First-principles data

crystal  space group  system  theory  remark  result  experiment
trigonal Ti₂Zr₃TaN₆  P3̄m1  -  HSE06  -  volume 10.8 Å³ per atom  -
cubic PtCuY₂  Fm3̄m  -  PET-OMAD-S (machine-learned potential)  -  volume 20.2 Å³ per atom  -
orthorhombic ordered RhSn₁.₅Ge₀.₅  Fmm2  -  PET-OMat-S (machine-learned potential)  without LO-TO splitting  top optical phonon 235 cm⁻¹  -
wurtzite CdO  P6₃mc  +2% uniaxial strain along [1-100]  SOGGA  -  energy relative to the unstrained cell 0.838 meV/atom; uniaxial stress, positive in tension 0.757 GPa  -
tetragonal Al₃NiPtRh  P4mm  -  PBEsol  -  lattice constant a 2.931 Å; lattice constant c 9.136 Å; density 9.262 g/cm³; mean distance to the nearest neighbour 2.541 Å  -
tetragonal RhIr₂Fe  I4̄m2  -  HISS  -  lowest optical phonon at the zone centre (negative if imaginary) 139.2 cm⁻¹  -
3R-InAgO₂  -  -3% uniaxial strain along [11-20], other dimensions held  PET-OMat-S+D3(BJ) (machine-learned potential)  without LO-TO splitting  top optical phonon 603 cm⁻¹  unstrained InAgO2 (3-layer polytype, R-3m): highest zone-centre phonon = 614 cm⁻¹ (powder, Raman)
trigonal V₂Nb₄C₃  P31m  -  HSE06  -  elastic constant C33 451.8 GPa; elastic constant C44 72.86 GPa; Poisson's ratio (Hill average) 0.327; longitudinal speed of sound in a polycrystal 7.133 km/s; transverse speed of sound in a polycrystal 3.617 km/s; elastic Debye temperature 515.7 K  -
hexagonal BiNiY  P6₃/mmc  -  mBEEF  -  volume 22.1 Å³ per atom  -
monoclinic Mg₅SrTe₆  C2/m  -  r2SCAN  -  hole mass (harmonic mean over directions) 0.353 m_e  -
trigonal ordered Mg₀.₅Zn₀.₅O  P3̄m1  -0.5% uniaxial strain along [0001]  rigid-ion Morse (force field)  -  energy relative to the unstrained cell 0.205 meV/atom; uniaxial stress, positive in tension -1.409 GPa  -
Sr3Ga2SnSi  Imm2  -  PET-OMAD-S (machine-learned potential)  -  volume 28.0 Å³ per atom  -
monoclinic K₂N₂F  C2/m  -  HSE06  -  calculated band gap 0.00 eV  -
Ag3Cu5  Cmmm  -  LDA  -  density of states within about 0.4 eV of the Fermi level 0.295 states/eV per atom  -
SnCd4SeTe4  R3m  -  PET-OMAD-S+D3(BJ) (machine-learned potential)  -  volume 33.5 Å³ per atom  -
orthorhombic SbNbO₄  Cmc2₁  -0.8% biaxial strain in the (001) plane  PBEsol  -  volume 13.7 Å³ per atom  unstrained SbNbO4 (Pna21): volume = 13.47 Å³/atom (diffraction)